Simulation summary

rev-vdW-DF2 run on PtP2O2 (R-3m) finished: average volume per atom = 15.6 Å³/atom
hybrid DFT (HSE06) run on Nb11Ta (Cmmm) finished: average volume per atom = 17.9 Å³/atom
mBEEF run on spinel nickel germanate, at 7.5 GPa finished: average volume per atom = 9.7 Å³/atom
DFT (PBEsol) run on CoPt (P-3m1) finished: average volume per atom = 13.1 Å³/atom; vs experimental value: CoPt (P4/mmm): volume 13.34 Å³/atom (diffraction)
DFT (PBEsol) run on IrSn2 (C2/m) finished: average volume per atom = 20.4 Å³/atom; vs experimental value: IrSn2 (Fm-3m): volume 21.22 Å³/atom (diffraction)
DFT (r2SCAN) run on PbTiO3 (Amm2) finished: average volume per atom = 12.6 Å³/atom; vs experimental value: PbTiO3 (P4mm): volume 12.63 Å³/atom (diffraction)
DFT (PBEsol) run on V4N (Pm-3m), -0.5% biaxial strain in the (110) plane finished: average volume per atom = 11.7 Å³/atom
optPBE-vdW run on SnSe (R-3m) finished: average volume per atom = 31.0 Å³/atom; vs experimental value: SnSe (Fm-3m): volume 27.27 Å³/atom (diffraction)
rigid-ion Morse (force field) run on K2NiF4-type barium orthostannate, +2% uniaxial strain along [110] finished: average volume per atom = 16.5 Å³/atom; vs experimental value: unstrained Ba2SnO4 (I4/mmm): volume 16.17 Å³/atom (diffraction)
r2SCAN+SOC run on Sr2Cu3O5 (Cmmm), +1.6% uniaxial strain along [100] finished: average volume per atom = 13.2 Å³/atom
DFT (r2SCAN) run on PtNiSi2 (Pm) finished: average volume per atom = 13.5 Å³/atom
PET-MAD-S 1.6 (machine-learned potential) run on HfNi4S4 (I-42m), -0.5% biaxial strain in the (110) plane finished: average volume per atom = 16.3 Å³/atom